Calculated properties

Within DFT-PBEsol, a neutral Na monovacancy in ferruccite (NaBF4) (36-atom cell) is found to have an average outward relaxation of the first-neighbor shell around the defect of 0.046 Å and a max. displacement of host atoms of 0.077 Å.
Within DFT-PBEsol, the (111) surface of L12 Ag3Au in Pm-3m (9.4 Å film) is found to have a workfunction of 4.74 eV.
Br substituting for Se in Mg4SSeTe2 in Pm (1 in 4) was studied in PBE0 (remark: doubtful), where its total spin moment ms of the cell equals 0.000 Bohr magnetons and its maximum local spin moment equals 0.000 Bohr magnetons.
Within DFT-PBEsol, ordered LiBr0.75Cl0.25 in Pm-3m is found to have a maximum zone-centre phonon frequency ω_max of the modelled cell of 236.1 cm^-1 and an excess enthalpy over a mechanical mixture of Fm-3m LiCl and Fm-3m LiBr of 10.91 meV per atom.
Within DFT-PBE, a (110) film of BN (about 9 Å thick, with Al for the outermost B) is found to have an average nearest-neighbor distance of 1.597 Å, a thickness t measured between outermost atomic centres of 8.247 Å and a nearest-neighbor distance between a substituted site and the rest of the film of 1.802 Å.
Within GW (G0W0@PBE), tetragonal perovskite NaTaO3 is found to have a calculated band gap of 3.52 eV. In the lab, NaTaO3 (perovskite) shows a band gap of 4.0 eV (undoped photocatalyst).
The (100) surface of LaAlO3 in I4/mcm (5.4 Å film) was studied in DFT (LDA), where its calculated direct band gap equals 3.816 eV. In experiments on bulk LaAlO3 (R-3c), the band gap is 5.6 eV (single crystal, optical measurement).
A neutral native Al interstitial in dhcp Al (48-atom cell, from the pure elements) was studied in r2SCAN+rVV10 (remark: doubtful: it includes the strain energy of another functional's geometry), where its formation energy E_f equals 2.66 eV.
Within PET-OMAD-S (machine-learned potential), an Al-for-Si substitution (next to 6 Li, 1 Si and 3 Zn) in Li2ZnSi3 in Cm (1 in 12) is found to have a ΔE_sub of 0.72 eV.
A two-dimensional structure of ordered Sn0.5Ge0.5Se in Pmc21 (1 layer) was studied in rVV10 (remark: doubtful), where its energy of cleavage equals 0.53 J m⁻².
A neutral In monovacancy (site 1 of 3) in In3GaAl2Sb6 in P3m1 (36-atom cell) was studied in DFT-PBEsol (remark: doubtful: the moment doesn't fit the electron count, so bands are partly filled on this k-mesh), where its total spin moment ms of the cell equals 0.535 Bohr magnetons and its maximum local spin moment equals 0.032 Bohr magnetons.
In2GaAlSb3As in Cm was studied in vdW-DF-C09, where its formation energy equals -0.09 eV/atom.